Calculated properties

Within DFT-r2SCAN, interstitial Ni in CsC2N5 (C2/c) is found to have a lattice volume expansion due to a single nickel interstitial of 41.1 Å³ and a net spin moment change of the simulation cell after inserting one nickel atom of 0.00 μ_B.
The (221) surface of Ta4CoBe (P4/mcc) (no spin) was studied in DFT-r2SCAN, where its surface energy σ equals 2.99 J m-2.
HfZr5C6 (C2/m) was studied in DFT-r2SCAN, where its bulk elastic modulus equals 233 GPa.
Within DFT-r2SCAN, interstitial F in Ca2ZnGa3 (Cm) is found to have an interstitial fluorine binding energy of 4.09 eV, a lattice volume expansion due to a single fluorine interstitial of 12.5 Å³ and a net spin moment change of the simulation cell after inserting one fluorine atom of 0.00 μ_B.
Mn1 O4 V1 (Imma) (start: r²SCAN) was studied in spin-polarised G0W0@r2SCAN, where its energy of the lowest unoccupied d state above the CBM (G0W0 from r2SCAN) equals 0.00 eV.
Ba3Ta2O8 (R-3m) was studied in DFT-HSE06, where its calculated Eg^dir equals 6.10 eV, its calculated density equals 6.54 g cm⁻³ and its decomposition energy ΔEd (compound minus competing phases) equals 42 meV/atom.
Within DFT-r2SCAN, C4 Ga4 Sn1 (P6_3mc) is found to have a calculated density of 6.23 g cm⁻³, a decomposition energy ΔEd (compound minus competing phases) of 562 meV/atom and a cohesion energy of 4.44 eV atom⁻¹.
Within DFT-r2SCAN, B2 CaCd (Pm-3m) is found to have a ΔEf of -0.37 eV atom⁻¹.
Within the study of a defect in DD-RSH-CAM (with r2SCAN+rVV10's lattice and size correction), a Ca_i center in Al2 Mg1 Se4 (R-3m) is found to have a donor ionisation energy EC − ED calculated with DD-RSH-CAM of 1.08 eV and a depth of the deepest CTL from the closest band edge (DD-RSH-CAM functional) of 1.20 eV.
Within DFT-r2SCAN, ternary skutterudite Ge3Ir2S3 (R-3) is found to have a bulk elastic modulus of 134 GPa.
Within DFT-r2SCAN, the (001) surface of Mg4Ga8Sn4AsN15 (Cm) (remark: may be polar) is found to have a surface energy σ of 1.66 J m-2.
SrCrTeO6 (C2) was studied in r2SCAN+U, where its V/N equals 13.6 Å3/atom.
Within DFT-HSE06, Cd1 Cu2 S4 Si1 (I-42m) is found to have a calculated Eg^dir of 2.33 eV and a calculated SOC-corrected band gap of 2.31 eV. As measured, Cd1 Cu2 S4 Si1 (Pmn21) has an optical gap of 2.52 eV (at an unstated temperature, by diffuse reflectance spectroscopy).
Within DFT-r2SCAN, the (111) surface of Ba2 Bi1 Ir1 O6 (R-3) is found to have an adsorption energy of intact H2 (r²SCAN) of -0.09 eV.
Within DFT-r2SCAN, Al9 Ni2 Y3 (Immm) is found to have a mean energy for a set of vacant lattice sites of 1.34 eV.
Within r2SCAN+rVV10, Hg1 S4 Zn3 (P-43m) is found to have a calculated density of 5.25 g cm⁻³, a decomposition energy ΔEd (compound minus competing phases) of 27 meV/atom and a cohesion energy of 3.03 eV atom⁻¹.